formula, space group, system, method, calculated Eg (direct) [eV], expt.
boron phosphide, P-6m2, +1% (0001) biaxial strain, HSE06@PBE, 1.282, "BP (F-43m): smallest direct gap = 4.25 eV (film, photo- and electroreflectance)"
zinc-blende ZnSe, -, -, GW (G₀W₀@PBE), 2.387, band gap = 2.7 eV (p-type)
Ruddlesden–Popper Ba3Zr2O7, -, -, LAK, 3.977, -
Mg2CdHg2Te5, I-4m2, "(110) in-plane biaxial strain of +3%, no out-of-plane cell relaxation", LDA, 0.306, -